## LaPd2ZnHg (space group No. 22)
MACE-MPA-0 (machine-learned potential) results
elastic Debye temperature: 150.2 K

## silver nitrate (space group No. 18), (001) surface, 20.4 Å slab
DFT-LDA results
remark: doubtful: it includes the strain energy of another functional's geometry
surface energy: 0.34 J/m²

## inverse perovskite Ca3SnO
MACE-MPA-0 (machine-learned potential) results
volume: 23.1 Å³ per atom
observed: volume 22.59 Å³/atom (diffraction)

## ordered AlP0.8As0.2 (space group No. 8), (010) surface, 3.9 Å slab
r2SCAN meta-GGA results
electron affinity: 3.63 eV